Simulation summary

* orthorhombic KYZrO4 in Pmmn: r²SCAN net moment 0.0 μB/atom
* tetragonal CsTi10Ge10Sb10 in I4/mmm: r2SCAN+rVV10 energy of formation -0.5 eV/atom
* rhombohedral TiV2Au2C2 in R-3m, (0001) surface: r²SCAN (remark: on (0001), O next to Au, H to Au and V) energy of H2O's fragments side by side in r2SCAN 1.20 eV
* monoclinic RbInW2O8 in P2/c: r2SCAN+rVV10 net moment 0.0 μB/atom
* Ti4Fe3Cd2 in I4/mmm: r²SCAN shear modulus 38 GPa, Young's modulus 100 GPa
* α-Fe2O3 in R-3c: r2SCAN+U free energy of adsorbed OH 1.59 eV, overpotential of oxygen evolution 1.10 V, free energy of the step from OH to O 2.33 eV
* Hf2ZrSi2 in P4/mbm: r²SCAN calculated band gap 0.0 eV
* monoclinic Tl2Ti2O5 in C2/m: r2SCAN+U+rVV10 net moment 0.0 μB/atom
* rhombohedral Ti2Se3S in R-3m: r²SCAN volume 22 Å³/atom
* trigonal Zr2NbN3 in P-3m1: PBEsol energy of formation -1.7 eV/atom
* K2SrTa2O7 in I4/mmm: r²SCAN volume 14 Å³/atom; vs lab value: volume 14.42 Å³/atom (diffraction)
* monoclinic Cu3ZnAlSnO6 in C2, (13-1) surface: r²SCAN surface energy 0.9 J/m2
* SrY8Si9 in Cmcm: LDA bulk modulus 87 GPa
* hexagonal NaU2Hf4P7 in P-6m2: r²SCAN bulk modulus 88 GPa
* monoclinic NaCuO2 in C2/m: PBEsol net moment 0.0 μB/atom
* cubic Zr3Ru4Bi in Im-3m: r2SCAN+rVV10 energy of formation -0.4 eV/atom
* Pd5Pb3 in Pmma, neutral Pd vacancy: r²SCAN change of the net moment by a vacancy 0.00 μB
* tetragonal Ti2ZnAl in P4/mmm, (001) surface: PBEsol surface energy 2.0 J/m2
* trigonal LiSrYMg3N4 in P3m1: r²SCAN energy of formation -1.0 eV/atom
* triclinic LuSc22MoSe24S24 in P1: HSEsol energy of formation -1.7 eV/atom
* TiTa3PbB4 in Immm: r²SCAN net moment 0.0 μB/atom
* In2Se5 in C2: r2SCAN+rVV10 net moment 0.0 μB/atom
* La4O5Se in P-3m1: r²SCAN energy of formation -3.5 eV/atom
* MgVSi2O6 in C2/c: r²SCAN shear modulus 81 GPa, Young's modulus 200 GPa
* TaNbC in Pca21, dilute Cu solute: r²SCAN heat of solution of Cu 2.65 eV, heat of solution of Cu at saturation 2.65 eV, change of volume by one atom of Cu -3.2 Å³, excess of the heat at saturation over that from the element 0.00 eV
* zinc-blende MnS: r2SCAN+rVV10 shear modulus 17 GPa, Young's modulus 47 GPa
* monoclinic Li47TcO24 in Pm: r²SCAN density 2.36 g/cm³, energy above competing phases 157 meV/atom, cohesive energy 3.87 eV/atom
* cubic InHf4S8 in F-43m: r²SCAN shear modulus 22 GPa, Young's modulus 56 GPa
* CrVN2 in P63/mmc, (10-14) surface: r²SCAN surface energy 2.5 J/m2
* triclinic Cs2MoTeF12 in P1: r2SCAN+rVV10 energy of formation -2.7 eV/atom
* tetragonal Cu4SiP11 in P-4: r²SCAN energy of formation -0.1 eV/atom
* hexagonal TiTcGe in P-62m, (30-32) surface: r²SCAN surface energy 2.3 J/m2